K2TaSbO6 [Fm-3m], N-on-O substitution, sublattice concentration 1/24
functional: PBEsol
unit cell dimension a: 7.968 Å
average distance from the dopant site to its 2 nearest neighbors: 1.997 Å
volume change per atom: 0.622 %

LaRu2P2 [I4/mmm], Sb substituting for P, 1 in 10
functional: PBEsol
DOS near E_F (about ±0.4 eV): 0.495 states/eV per atom

SnGeSi4 [P3m1]
functional: SCAN
remark: doubtful: it includes the strain energy of another functional's geometry
ΔE_f: 0.12 eV/atom

HfSnS4 [Imma]
functional: PET-OMAD-S (machine-learned potential)
remark: without LO-TO splitting
highest optical phonon frequency at Γ: 328 cm⁻¹

CuMnSb [I-4m2]
functional: HSE06
maximum site-projected spin moment: 4.287 Bohr magnetons
experimental value: CuMnSb (F-43m): ordered moment 3.4 μB (for Mn, 10 K, time-of-flight neutron powder diffraction refinement)

YTaBr2Cl6 [P1]
functional: PET-OMat-S+D3(BJ) (machine-learned potential)
bulk modulus K: 11 GPa

BiSbSeS2, 2D form
functional: LDA
electron affinity (EA): 5.52 eV

IrCoCdSi(110) slab [P4mm], thickness t = 4.0 Å
functional: PET-OMat-S (machine-learned potential)
surface energy: 1.45 J m-2

Ga3PAs2(010) slab [Imm2], thickness t = 12.0 Å
functional: HSE06
electron affinity (EA): 3.71 eV

ordered NbAs0.5P0.5 [Imm2]
functional: PET-MAD-S 1.6 (machine-learned potential)
Hill shear modulus: 92.85 GPa
VRH Young's modulus: 234.1 GPa

Ti3Pd5 [P4/mmm], Li-on-Pd substitution (next to 5 Pd and 5 Ti), sublattice concentration 1/20
functional: PBE
substitution energy E_sub: 0.63 eV

ordered Cd0.2Hg0.8S(100) slab [I-4m2], thickness t = 4.2 Å
functional: PBE
valence band maximum below the vacuum level: 5.67 eV

HfNi2Si2 [I4/mmm]
functional: PBE
volume: 13.6 Å^3/atom

CsCl-type cesium bromide [Pm-3m]
functional: PBEsol
unit cell dimension a: 4.242 Å
crystallographic density D_x: 4.631 g/cm³
average distance from each atom to its closest neighbor: 3.673 Å
mean interatomic distance between bromine and its 8 nearest neighbouring atoms: 3.673 Å
experimental value: a = 4.29 Å (CsCl type), density 4.49 g/cm³

Ga3PAsSb [P3m1]
functional: PBEsol
ΔE_f: -0.22 eV/atom

L11 PdPt
functional: LDA
unit cell dimension a: 2.733 Å
c: 13.44 Å